Calculated properties

compound, space group, case, expt., method, remark, ionization potential [eV]
(010)-oriented orthorhombic LaCuO3 surface, "Pbcm, orthorhombic", 12.6 Å film, -, DFT-HSE06, -, 5.65
CaTlTeI, -, "Se substituting for I in a sheet, 1 in 9", -, HISS, doubtful, 6.57
orthorhombic cadmium(II) telluride (CdTe), "Pnma, orthorhombic", "(110) surface plane, 7.9 Å film", CdTe (F-43m): ionisation energy 5.8 eV ((110) face), PBEsol+D3(BJ), -, 5.15
Mo2SSeTe2, Cm, "sheet, 3 layers", -, r2SCAN+D3(BJ), doubtful, 5.18